First-principles data

LDA run on orthorhombic CaO6PbZr2 [Pmm2] (remark: doubtful) finished: electron band mass = 0.90 m₀
LDA run on rhombohedral CdMgS5Zn3 [R3m] finished: theoretical band gap = 1.41 eV
PET-OMat-S (machine-learned potential) run on NbP [Fm-3m] finished: Hill-averaged shear modulus GH = 78.94 GPa, Young's modulus (Voigt–Reuss–Hill average) = 207.2 GPa, relative energy vs. the I41md polymorph = 402.3 meV per atom, Hill-averaged Poisson ratio = 0.312, longitudinal sound velocity vl (polycrystalline) = 6.809 km s⁻¹, speed of sound (shear waves, polycrystal) = 3.558 km s⁻¹
PBE+D3(BJ) run on trigonal In8S3Se3Te2 [P3m1] finished: atomic volume = 29.7 Å³ per atom
TPSS run on monoclinic O4SiSn [P21/c], +1% [100] uniaxial strain finished: directionally averaged hole effective mass (harmonic mean) = 1.427 m₀, energy relative to the unstrained structure = 0.670 meV per atom, σ_uniaxial (tensile > 0) = 2.435 GPa
r2SCAN run on Y3C2I [P-3m1] finished: atomic volume = 21.0 Å³ per atom
PBE run on trigonal Ga2InO6Sc [P-3m1], applied [0001]–[1-100] shear of +1.5% finished: mean nearest-neighbor separation = 2.003 Å, minimum first-shell distance around O = 1.933 Å, longest O bond length in the first coordination shell = 2.224 Å
r2SCAN run on In2AlSb3 [I-4m2] finished: unit-cell edge length a = 4.543 Å, c-axis length = 19.30 Å, mass per unit volume = 5.185 g/cm^3, mean nearest-neighbor separation = 2.763 Å
PBE run on rhombohedral Li8O6V [R-3], +1% biaxial strain parallel to (0001) finished: net spin moment = 0.07 μB per atom
PBEsol run on tetragonal HfO6Sr2Zr [I4/m] (remark: doubtful: it includes the strain energy of another functional's geometry) finished: relative energy vs. the P4/mmm polymorph = -41.69 meV per atom
PBE run on MoSi2-type AlCr2, -1% [110] uniaxial strain finished: density of states within about 0.2 eV of the Fermi energy = 0.876 states/eV per atom, average vF = 2.646 10⁵ m/s, energy relative to the unstrained structure = 1.213 meV per atom, σ_uniaxial (tensile > 0) = -2.983 GPa
PBEsol run on orthorhombic CoGePd5Si2 [Amm2], -2% [100] uniaxial strain finished: longest Ge bond length in the first coordination shell = 2.661 Å, ⟨ε⊥⟩ = 0.875 %
HSE06 run on SbScSeTe2, two-dimensional crystal finished: theoretical smallest direct gap = 1.563 eV
LDA run on tetragonal Al2Ni9Pd [P4/mmm], -1% biaxial strain parallel to (001) finished: density of states within about 0.4 eV of the Fermi energy = 1.180 states/eV per atom, spin polarization near EF = -26.82 %, largest local magnetic moment (spin contribution) = 0.424 μ_B
PBEsol run on YBCO (YBa2Cu3O7) finished: atomic volume = 12.9 Å³ per atom; vs observed: volume = 13.30 Å³/atom (diffraction)
SevenNet-0 (machine-learned potential) run on trigonal O3Pr2 [P-3m1], +1% [0001] uniaxial strain finished: atomic volume = 16.2 Å³ per atom; vs observed: unstrained O3Pr2 (P321): volume = 15.40 Å³/atom (diffraction)